First-principles data

compound  space group  case  functional  result  measured
orthorhombic Cr₂Co₄P₃  Pnma  -  r2SCAN meta-GGA  mean atomic volume 11 Å³ per atom  -
orthorhombic trititanium pentaoxide  Cmc2₁  -  r2SCAN+U  ΔE_f -3.2 eV/atom  Ti3O5 (monoclinic, C2/m): formation enthalpy = -2461 kJ/mol (298 K)
triclinic Fe₂₁Ga₇O₄₀  P1  -  r2SCAN+U  largest site-resolved magnetic moment 4.00 Bohr magnetons; net magnetization 0.97 T; energy of the lowest non-ferromagnetic order relative to the ferromagnetic state -90 meV per magnetic atom  -
Lu3Cr2Si3  Cmcm  -  r2SCAN meta-GGA  magnetization M 0.0 μ_B/atom  -
orthorhombic Cr₂FeP₃ (021) surface  Pnma  -  r2SCAN meta-GGA  surface energy 1.7 J m⁻²  -
orthorhombic ordered Ba₀.₅Sr₀.₅ZrO₃  Imm2  -  HSE06 hybrid DFT  computed minimum direct energy gap 5.10 eV  -
SrCaTiGeO6  Pc  -  r2SCAN meta-GGA  ρ_calc 5.13 g/cm^3; energy relative to the most stable decomposition products 30 meV/atom; cohesive energy per atom 5.89 eV/atom  -
monoclinic La₂WO₅(O₂)  C2/c  -  r2SCAN+rVV10  ρ_calc 6.76 g/cm^3; energy relative to the most stable decomposition products 67 meV/atom; cohesive energy per atom 6.61 eV/atom  -
monoclinic ScHf₃N₅  Cm  treated as non-magnetic  r2SCAN meta-GGA  ΔE_f -1.9 eV/atom  -
tetragonal TiCr₂Ir₃  P4₂/mcm  -  r2SCAN meta-GGA  ρ_calc 14.35 g/cm^3; energy relative to the most stable decomposition products 21 meV/atom; cohesive energy per atom 6.01 eV/atom; total DOS at the Fermi energy 0.77 per eV per atom  -
hexagonal Hf₃CdB₄  P6̄m2  -  r2SCAN meta-GGA  magnetization M 0.0 μ_B/atom  -
orthorhombic NaLi₅Ba₃Fe₃Al₃As₈P  Pmmn  -  DFT (PBEsol)  shear modulus G 37 GPa; Young's modulus 91 GPa  -
monoclinic CdAlSbSe (010) surface  Cc  -  r2SCAN+rVV10  surface energy 0.5 J m⁻²  -
monoclinic Cu₅O₄  P2/m  -  r2SCAN+U  ρ_calc 6.45 g/cm^3; energy relative to the most stable decomposition products 43 meV/atom  -
monoclinic FeHf₂ZrN₅  Cm  -  r2SCAN meta-GGA  ΔE_f -1.4 eV/atom  -
orthorhombic Pt₉Si  Cmcm  -  r2SCAN meta-GGA  ρ_calc 19.24 g/cm^3; energy relative to the most stable decomposition products 108 meV/atom; cohesive energy per atom 5.71 eV/atom; total DOS at the Fermi energy 1.14 per eV per atom  -
CsSbO2  C2/c  -  r2SCAN meta-GGA  mean atomic volume 24 Å³ per atom  -
MnS2  Fd-3m  double counting: fixed, bands: r2scan, kelvin: 600  r2SCAN+DMFT at 600 K with a fixed double counting, paramagnetic  DMFT gap in the paramagnetic phase 0.0 eV; instantaneous on-site magnetic moment m_inst (DMFT) 3.11 Bohr magnetons  MnS2 (Pa-3): band gap = 2.0 eV (approximate value quoted from Zhou et al.)
Zn3CrN4  P-43m  -  r2SCAN meta-GGA  mean atomic volume 11 Å³ per atom  -
orthorhombic Mg₃Ta₂N₄  Pmn2₁  -  r2SCAN meta-GGA  ρ_calc 7.85 g/cm^3; energy relative to the most stable decomposition products 42 meV/atom; cohesive energy per atom 5.64 eV/atom; total DOS at the Fermi energy 0.14 per eV per atom  -
tetragonal CuHgO₂  P4₁2₁2  -  r2SCAN+U  ΔE_f -0.6 eV/atom  -
tetragonal ordered Ba₀.₅Ca₀.₅B₂C₂  P4/nbm  -  diffusion Monte Carlo on cohesion (with LDA's fixed nodes)  diffusion Monte Carlo cohesive energy 6.24 eV/atom  -
rhombohedral Mn₃MoO₆  R3  -  HSE06 hybrid DFT  computed minimum direct energy gap 1.95 eV  -
trigonal MgThN₂  P3m1  -  r2SCAN meta-GGA  ρ_calc 7.26 g/cm^3; energy relative to the most stable decomposition products 96 meV/atom; cohesive energy per atom 5.67 eV/atom  -